DFT results

Q: What does rMS-RPBEl give for BaCaZn (I4mm)?
A: The atomic volume is 38 Å^3/atom.

Task: estimate the HSE06 result for NiCu3In2 (P-3m1) (+1.2% biaxial strain in the (10-10) plane).
Answer: atomic volume 15 Å^3/atom

Task: estimate the HISS result for Cs4Zn2SnSi (Amm2).
Answer: atomic volume 41 Å^3/atom

Task: estimate the r²SCAN+D3(BJ) result for SrZn2 (P4/nmm).
Answer: atomic volume 24 Å^3/atom
In the lab, SrZn2 (Imma) shows a volume of 24.28 Å³/atom (diffraction).

Q: What does r²SCAN give for RbMgSbI6 (P312)?
A: The atomic volume is 46 Å^3/atom.

Q: What does rev-vdW-DF2 give for ScNbGe (P4/nmm)?
A: The atomic volume is 19 Å^3/atom.

Q: What does r²SCAN+D3(BJ) give for TaWS2Se2 (P3m1)?
A: The atomic volume is 20 Å^3/atom.

Q: What does MACE-MPA-0 (machine-learned potential) give for Sr8RuIr3 (Pm-3m)?
A: The atomic volume is 33 Å^3/atom.

Q: What does MACE-MPA-0 (machine-learned potential) give for TaNb5AsSb5 (Imm2)?
A: The atomic volume is 21 Å^3/atom.

Task: estimate the HSE12s result for SrPdAg4 (P-6m2).
Answer: atomic volume 22 Å^3/atom

Q: What does HSE06 give for titanium(II) selenide (P63/mmc)?
A: The atomic volume is 17 Å^3/atom.
When it is measured, the volume is 17.06 Å³/atom (diffraction).

Task: estimate the HSE06 result for MnPd2 (Immm) (remark: not the ground state).
Answer: atomic volume 15 Å^3/atom